DFT results

GLLB-SC gives Al4SiC4 (space group P63mc) (-0.75% biaxial strain in the (0001) plane) a calculated band gap of 2.35 eV. When unstrained Al4SiC4 (hexagonal wurtzite-type Al4SiC4, P63mc) is measured, the band gap is 2.5 eV (phase modulated spectroscopic ellipsometry).